First-principles data

With PBE+D3(BJ), we obtain for a sheet of SnSSe (P3m1) (2 layers) an ionization potential of 6.24 eV.

Calculations on a neutral W antisite on the S site in a sheet of WS2 (simulation box of 36 atoms) with HSE06@PBE (remark: doubtful) yield an ionization potential of 5.27 eV.

With HSE06+D3(BJ), we obtain for the (1 1 0) surface plane of chalcopyrite CuGaSe2 (10.0 Å thick layer) an ionization potential of 5.88 eV.

Calculations on the (11-20) surface plane of trigonal Al3P2As (P3m1) (9.8 Å thick layer) with HSE06@PBE yield an ionization potential of 6.01 eV.

When SiC (phase not stated) is measured, the ionisation energy is 6.5 eV (approximate value). With PBEsol, we obtain for the (10-10) surface plane of hexagonal SiC (P6_3/mmc) (4.9 Å thick layer) an ionization potential of 5.85 eV.

Calculations on the (010) surface of orthorhombic Sr2Si (Pnma) (5.2 Å film) with PBE+D3(BJ) yield an ionization potential of 0.43 eV.

Calculations on the (0 0 1) surface plane of monoclinic TaNO (C2/m) (6.4 Å thick layer) with PBE yield an ionization potential of 6.06 eV.

With HSEsol, we obtain for the (0 0 1) surface plane of orthorhombic SiGe (Pnma) (H-passivated thin film, t = 6.8 Å) an ionization potential of 4.98 eV.

With PBE, we obtain for the (1 1 0) surface plane of tetragonal LuNbO4 (I4_1/amd) (5.0 Å thick layer) an ionization potential of 7.21 eV.

Calculations on a sheet of InSbTe3 (R3m) (1 layer) with PBE+D4 (remark: doubtful) yield an ionization potential of 4.78 eV.

With PBE, we obtain for the (11-20) surface plane of CuPt-ordered InGaSb2 (4.4 Å thick layer) an ionization potential of 4.77 eV.

With PBE+D3(BJ), we obtain for an ultrathin sheet of rhombohedral WSSe (R3m) (2 layers thick) (remark: doubtful) an ionization potential of 5.66 eV.

With PBEsol, we obtain for the (1 1 0) surface plane of tetragonal CuBS2 (I-42d) (7.0 Å thick layer) an ionization potential of 5.39 eV.

Calculations on the (0 1 0) surface plane of orthorhombic HfVO4 (Cmmm) (6.6 Å thick layer) with r2SCAN yield an ionization potential of 5.38 eV.

In experiments on SnS2 (2H polytype, hexagonal layered, P-3m1), the ionisation energy is 6.44 eV (single crystal, (001) face, 300 K, XPS valence band and secondary electron cut-off). Calculations on the (001) surface of SnS2 (Fd-3m) (5.2 Å film) with PBE yield an ionization potential of 5.61 eV.

With PBE+D3, we obtain for the (1 1 1) surface plane of vacancy-ordered double perovskite Cs2SnBr6 (6.2 Å thick layer) an ionization potential of 6.24 eV.